Task: estimate the DFT (PBEsol) result for TiIr3Ga2 in P4/mmm (at 5 GPa).
Answer: ν_VRH 0.334, aggregate compressional wave velocity VP 5.149 km/s, polycrystalline transverse sound velocity 2.574 km/s and Debye temperature ΘD from the average sound velocity 358.6 K

Task: estimate the r²SCAN+rVV10 result for ordered Sn1.5Si2.5GeC3 in P3m1 ((0001) biaxial strain, ε∥ = +1.6%, ε⊥ = 0).
Answer: theoretical band gap 0.00 eV

Q: What does HSE12 give for Ba3Cu6SiGe2 in C2/m (+2.25% (001) biaxial strain)?
A: The V/N is 22.9 A^3/atom.

Task: estimate the r²SCANh result for Ge3O4 in Pbam.
Answer: theoretical direct band gap 2.470 eV

Q: What does r2SCAN meta-GGA give for ZrTi2PtSi4 in Pm (+0.8% (001) biaxial strain)?
A: The electronic DOS in a window of about ±0.2 eV centered on the Fermi energy is 0.467 states/eV per atom, the strain energy Es is 1.393 meV atom⁻¹ and the average in-plane stress (tensile positive) is 1.772 GPa.

Task: estimate the r2SCAN meta-GGA result for ZnGa2SnO6 in R3.
Answer: mh* (harmonic average over directions) 1.977 m₀ and median optical excitation energy 9.826 eV

Q: What does r2SCAN meta-GGA give for ordered Sr0.5Ca0.5IrAl3 in Amm2?
A: The V/N is 20.1 A^3/atom.

Task: estimate the PET-OMAD-S (machine-learned potential) result for Au2In2Sn in P-3m1.
Answer: compression modulus 66 GPa

Q: What does DFT (PBEsol) give for Al in P6/mmm (remark: doubtful)?
A: The mean magnitude of the group velocity on the Fermi surface is 13.83 10⁵ m/s.

Task: estimate the r2SCAN meta-GGA result for Hf4N5 in C2/m.
Answer: V/N 12.7 A^3/atom

Q: What does DFT (PBEsol) give for BaCoZnAl in R3m (+3% (11-20) biaxial strain)?
A: The V/N is 23.0 A^3/atom.

Task: estimate the evGW@r²SCAN result for ordered Cd0.6Hg0.4Se in Imm2.
Answer: theoretical direct band gap 0.531 eV

Task: estimate the DFT (PBEsol) result for RbMg4Bi3 in P4/mmm.
Answer: formation energy from the elements -0.36 eV/atom

Task: estimate the r²SCAN+D3(BJ) result for Al4Te2SeS in R3m.
Answer: conduction-band effective mass 0.46 m₀

Task: estimate the HSE06 hybrid DFT result for Cu2HgZrS2Te2 in C2 (-0.75% uniaxial strain along [001]).
Answer: maximum distance from S to its first-shell neighbors 2.645 Å and average lateral strain 0.311 %

Task: estimate the revTPSS result for L10 iron platinum in P4/mmm.
Answer: electronic DOS in a window of about ±0.2 eV centered on the Fermi energy 0.618 states/eV per atom, mean magnitude of the group velocity on the Fermi surface 5.297 10⁵ m/s, spin polarisation in the vicinity of the Fermi level -39.00 % and highest spin magnetic moment among all atomic sites 2.919 μ_B
Measurements on it find an ordered moment of 2.8 μB (for Fe, by neutron diffraction, on a bulk sample).

Q: What does r²SCAN+D3(BJ) give for cesium uranate in I4/mmm (+1.5% (001) biaxial strain)?
A: The static dielectric constant κ is 13.1.

Task: estimate the HISS+SOC result for PtIn2GeO6 in R3 (+3.6% [0001] uniaxial strain, lateral dimensions fixed) (remark: doubtful: the cell isn't fully relaxed).
Answer: theoretical direct band gap 1.120 eV and uniaxial normal stress (compression negative) 16.40 GPa

Task: estimate the optB88-vdW result for C5H3BrN2O2 in P1 (at 4 GPa).
Answer: V/N 10.0 A^3/atom

Q: What does r²SCAN+rVV10 give for Ti4CoNi3 in Cm (Cm ordered phase, 50% dissimilar pairs)?
A: The electronic DOS in a window of about ±0.4 eV centered on the Fermi energy is 0.733 states/eV per atom.

Task: estimate the PET-OMAD-S (machine-learned potential) result for TaV3Cu2 in C2/m.
Answer: polycrystalline transverse sound velocity 2.307 km/s and Debye temperature ΘD from the average sound velocity 327.1 K

Q: What does r2SCAN meta-GGA give for Ti4CoS8 in C2/m (remark: doubtful)?
A: The V/N is 17.7 A^3/atom.

Q: What does HSE12 give for BaFe4O7 in P6_3/m (+0.75% [1-100] uniaxial strain) (remark: not the ground state)?
A: The magnetic moment per atom is 1.67 Bohr magnetons per atom.

Q: What does r2SCAN meta-GGA give for Rb2ZnSnTe4 in I-42m (-0.5% [001] uniaxial strain)?
A: The V/N is 35.9 A^3/atom.